Calculated properties

Calculations on Ti5CN4 [C2/m, #12] with MACE-MPA-0 (machine-learned potential) yield a volume of 9.6 Å³/atom. Calculations on Sn3GeSi2N8 [Imm2, #44] (-1.6% (010) biaxial strain) with PET-OMAD-S (machine-learned potential) yield a volume of 10.7 Å³/atom. Calculations on MgZnSe2 [Pmn21] with WC yield a volume of 24.8 Å³/atom. Calculations on PdCo2RuSi8 [Pmmm, #47] (at 4 GPa) with r2SCAN yield a volume of 13.5 Å³/atom. Calculations on SnGaN2 [R-3m, #166] (at 7.5 GPa) with LDA yield a volume of 11.3 Å³/atom. Calculations on CrInO3 [R3c, #161] with PBE+U yield a volume of 11.5 Å³/atom. Calculations on body-centered cubic ruthenium with GFN1-xTB (tight binding) yield a volume of 15.2 Å³/atom. Measurements on Ru (P63/mmc) find a volume of 13.57 Å³/atom (diffraction). Calculations on Al6S7 [P21/m, #11] (at 6 GPa) with PET-MAD-S 1.6 (machine-learned potential) yield a volume of 16.5 Å³/atom.